We ran DFT-r2SCAN on NaPt2S3 in R-3m, no. 166 and found that its mean electron effective mass is 0.43 m_e. We ran HSEsol on Hg4SeTe3 in P3m1 and found that its calculated band gap is 0.00 eV. When TiSiO4 in Cmmm, no. 65 (-1.6% biaxial strain in the (010) plane) is calculated with GW (G0W0@PBE), the calculated smallest direct gap is 2.826 eV. When La2C3 in I-43d, no. 220 (+0.8% biaxial strain in the (001) plane) is calculated with PET-MAD-S 1.6 (machine-learned potential), the energy relative to the unstrained cell is 1.210 meV/atom and the mean in-plane stress, positive in tension is 1.425 GPa. We ran rev-vdW-DF2 on LiOH in P4/nmm, no. 129 (+2% biaxial strain in the (001) plane) (remark: doubtful: two programs disagree under rev-vdW-DF2) and found that its volume is 9.1 Å³/atom. Experiment gives unstrained LiOH (P4/nmm) a volume of 9.08 Å³/atom (diffraction). When Ga3PAsSb in Imm2, no. 44 is calculated with GW (G0W0@PBE), the calculated smallest direct gap is 1.012 eV. We ran DFT-r2SCAN on Pt3Hg in Pm-3m, no. 221 (-0.8% biaxial strain in the (111) plane) (remark: without LO-TO splitting) and found that its highest zone-center phonon frequency is 172 cm-1. We ran MACE-MPA-0 (machine-learned potential) on TaGe in P63/mmc and found that its volume is 21.8 Å³/atom. When ordered Ta1.5Nb0.5O5 in Cm, no. 8 is calculated with HSE06@PBE, the calculated smallest direct gap is 3.798 eV. When CuGaOTe in P3m1, no. 156 (at 3 GPa) is calculated with DFT-PBEsol, the lattice constant a is 3.515 Å, the lattice constant c is 6.522 Å, the density is 6.587 g/cm³, the mean distance to the nearest neighbour is 2.139 Å, the shortest distance from Te to its first shell of neighbours is 2.506 Å and the longest distance from Te to its first shell of neighbours is 2.759 Å. When rock-salt TiN in Fm-3m (-2% uniaxial strain along [001]) is calculated with GFN1-xTB (tight binding) (remark: without LO-TO splitting), the highest zone-center phonon frequency is 336 cm-1. When ScLuTi2O6 in P-3m1, no. 164 (+2.4% biaxial strain in the (10-10) plane, other dimensions held) is calculated with SevenNet-l3i5 (machine-learned potential), the energy relative to the unstrained cell is 16.08 meV/atom and the mean in-plane stress, positive in tension is 8.382 GPa. We ran WC on BaTiO3 in C222_1, no. 20 (+1.5% uniaxial strain along [001], other dimensions held) and found that its hole mass (harmonic mean over directions) is 1.816 m_e. When Si2GeO6 in C222, no. 21 (+1.2% biaxial strain in the (100) plane) is calculated with rigid-ion Morse (force field), the energy relative to the unstrained cell is 2.557 meV/atom and the mean in-plane stress, positive in tension is 2.305 GPa. When h-BN in P63/mmc (-0.75% uniaxial strain along [1-100]) is calculated with rVV10, the calculated smallest direct gap is 3.604 eV. When BN (hexagonal layered, P63/mmc) is measured, the smallest direct gap is 6.36 eV (film, 300 K, photocurrent excitation spectroscopy). We ran DFT-PBEsol on CuAu-ordered In0.5Ga0.5P in P-4m2, no. 115 (+1.5% uniaxial strain along [110]) and found that its lattice constant a is 4.009 Å, its lattice constant c is 5.663 Å, its density is 4.499 g/cm³, its mean distance to the nearest neighbour is 2.421 Å, its shortest distance from In to its first shell of neighbours is 2.525 Å and its longest distance from In to its first shell of neighbours is 2.525 Å. We ran HSEsol on InAuSb2 in P3m1 (on the lattice of InGaSb2) and found that its calculated band gap is 0.00 eV. When ordered Sn0.5Si0.5C in P3m1, no. 156 (-1.5% biaxial strain in the (0001) plane) is calculated with GW (G0W0@PBE), the calculated band gap is 2.24 eV. We ran CHGNet 0.3.0 (machine-learned potential) on ordered Zr0.5Ti0.5N in R-3m, no. 166 (+1% biaxial strain in the (0001) plane) and found that its energy relative to the unstrained cell is 1.127 meV/atom and its mean in-plane stress, positive in tension is 1.843 GPa. We ran DFT-PBE on Zn4SSeTe2 in Pm (at 1.5 GPa) and found that its mean electron effective mass is 0.10 m_e. When InSb3Se2Te4 in Pm is calculated with PBE+D3(BJ), the density is 6.483 g/cm³, the mean distance to the nearest neighbour is 2.920 Å, the lattice constant a is 7.242 Å, the lattice constant b is 4.183 Å, the lattice constant c is 9.982 Å and the β of the conventional cell is 103.4 °. When GeSi6 in R3m, no. 160 (+1% biaxial strain in the (0001) plane) is calculated with GFN1-xTB (tight binding), the volume is 22.6 Å³/atom. We ran rev-vdW-DF2 on Ge2Y2Te5 in P-3m1, no. 164 and found that its volume is 30.9 Å³/atom. When CrPS4 in C2/m, no. 12 is calculated with optB88-vdW, the net magnetic moment is 0.50 μB/atom.